crystal; symmetry; experimental value; functional; remark; result
CuIrLa; Imma, No. 74; -; HSE06; without LO-TO splitting; highest optical phonon frequency at Γ 244 1/cm
cubic strontium titanate; Pm-3m, No. 221; volume 11.85 Å³/atom (diffraction); OFR2; -; atomic volume 11.9 Å³ per atom